Calculated properties

Task: estimate the PBEsol result for β′-AgZn in Pm3̄m (+2.25% strain along the [110] axis, no transverse cell relaxation) (remark: doubtful: the k-mesh, or the interpolation on it, may be too coarse).
Answer: E_strained − E_unstrained 2.494 meV/atom and σ (uniaxial, tension positive) 3.563 GPa

Q: What does optB88-vdW give for orthorhombic InAgO in Pma2 (uniaxially strained by +0.8% along [010])?
A: The theoretical band-gap energy is 0.00 eV.

Q: What does PET-OMat-S+D3(BJ) (machine-learned potential) give for ceria (CeO₂)?
A: The volume per atom is 13.4 Å³ per atom.
Experiment gives it a volume of 13.19 Å³/atom (295 K, diffraction).

Task: estimate the PET-OMat-S+D3(BJ) (machine-learned potential) result for cubic In₄As₃P in P4̄3m.
Answer: lowest Γ-point phonon frequency excluding acoustic modes (imaginary reported as negative) 48.26 cm⁻¹

Task: estimate the PBEsol result for monoclinic In₂PtBi₂ in C2/c ((001) plane strained biaxially by +2.4%).
Answer: theoretical band-gap energy 0.00 eV

Q: What does optB88-vdW give for hexagonal Ca₂PH in P6̄m2 (pressurized to 6 GPa)?
A: The CBM effective mass is 1.48 m_0.

Task: estimate the LDA result for L12 TiPt₃ in Pm3̄m (under biaxial strain of +2.4% in the (001) plane, other dimensions fixed).
Answer: density of states within about 0.2 eV of the Fermi energy 0.431 states/eV per atom and average Fermi velocity 2.458 10⁵ m/s

Task: estimate the LDA (VWN) result for trigonal Ru₃Cu₂ in P3̄m1.
Answer: total magnetic moment per atom 0.00 μB per atom

Task: estimate the PET-OMAD-S (machine-learned potential) result for tetragonal Hf₄ZrN₅ in I4/m (under biaxial strain of +1.6% in the (001) plane, other dimensions fixed).
Answer: E_strained − E_unstrained 11.84 meV/atom and mean in-plane stress (negative in compression) 9.764 GPa

Q: What does rSCAN give for hexagonal BaReO₃ in P6₃/mmc (remark: doubtful: it includes the strain energy of another functional's geometry)?
A: The enthalpy of formation is -2.08 eV per atom.

Q: What does PET-MAD-S 1.6+D3(BJ) (machine-learned potential) give for SnMgGe2N4 in Cm (-1.2% biaxial strain in the (001) plane)?
A: The E_strained − E_unstrained is 2.399 meV/atom and the mean in-plane stress (negative in compression) is -2.556 GPa.

Q: What does PBEsol give for KSbO2 in C2/c?
A: The ρ is 4.313 g/cm^3, the mean NN distance is 2.155 Å, the unit cell dimension a is 7.834 Å, the lattice parameter b is 8.245 Å, the c lattice constant is 5.608 Å and the conventional unit cell angle β is 124.9 °.

Q: What does LDA give for Sr6PbSnO2 in P4/mmm (-2% uniaxial strain along [100])?
A: The volume per atom is 25.4 Å³ per atom.

Task: estimate the PBE result for tetragonal HfO₂ in P4₂/nmc (remark: without LO-TO splitting).
Answer: highest Γ-point phonon frequency 648 cm⁻¹
Experiment gives HfO2 (P21/c) a highest zone-centre phonon of 773 cm⁻¹ (Raman scattering).

Q: What does PBEsol give for trigonal ReTe₂ in P3̄m1?
A: The total magnetic moment per atom is 0.36 μB per atom.

Q: What does HSE06@PBE give for trigonal Al₆As₅Sb in P3m1 ((0001) plane strained biaxially by +0.5%)?
A: The theoretical band-gap energy is 1.28 eV.